Simulation summary

Task: estimate the r2SCAN meta-GGA result for S1 Te1 U1 [P4/nmm, #129].
Answer: mean density of states in a window of roughly ±0.4 eV centred on E<sub>F</sub> 1.013 states/eV per atom, spin polarization around the Fermi energy 93.12 % and largest single-site spin moment (m<sub>max</sub>) 2.176 μ_B

Task: estimate the HSE06 hybrid DFT result for Cr2 Re1 Ta4 W1 [Pmm2, #25].
Answer: mean density of states in a window of roughly ±0.4 eV centred on E<sub>F</sub> 0.573 states/eV per atom

Task: estimate the optPBE-vdW result for Mn1 Ni1 Se2 [P-4m2, #115].
Answer: mean density of states in a window of roughly ±0.4 eV centred on E<sub>F</sub> 0.838 states/eV per atom

Q: What does HSE06 hybrid DFT give for Al1 Nb1 Ru2 [P4/mmm, #123]?
A: The mean density of states in a window of roughly ±0.4 eV centred on E<sub>F</sub> is 0.087 states/eV per atom.

Task: estimate the OFR2 result for C6 Mo1 Si3 V1 W1 [P3m1, #156] (superlattice with a 1 + 1 repeat).
Answer: mean density of states in a window of roughly ±0.4 eV centred on E<sub>F</sub> 0.430 states/eV per atom

Task: estimate the GGA-PBEsol result for Hf1 N4 Sc2 Zr1 [P4/mmm, #123] (superlattice with a 2 + 2 repeat).
Answer: mean density of states in a window of roughly ±0.4 eV centred on E<sub>F</sub> 0.216 states/eV per atom

Task: estimate the HSE06 hybrid DFT result for MnCo2Ge [Fm-3m].
Answer: mean density of states in a window of roughly ±0.4 eV centred on E<sub>F</sub> 0.369 states/eV per atom, spin polarization around the Fermi energy -8.08 % and largest single-site spin moment (m<sub>max</sub>) 3.563 μ_B
As measured, it has an ordered moment of 3.25 μB (for Mn, XMCD).

Q: What does HSE12s give for Al1 Ga2 Ir2 La2 [Cm, #8]?
A: The mean density of states in a window of roughly ±0.4 eV centred on E<sub>F</sub> is 0.496 states/eV per atom.

Task: estimate the GGA-PBEsol result for Bi1 Cu4 Sb1 Sn2 [P-6m2, #187] (superlattice with a 2 + 2 repeat).
Answer: mean density of states in a window of roughly ±0.4 eV centred on E<sub>F</sub> 0.362 states/eV per atom

Task: estimate the GGA-PBEsol result for Si2 Ti1 Zr1 [Pmn2<sub>1</sub>, #31].
Answer: mean density of states in a window of roughly ±0.4 eV centred on E<sub>F</sub> 0.367 states/eV per atom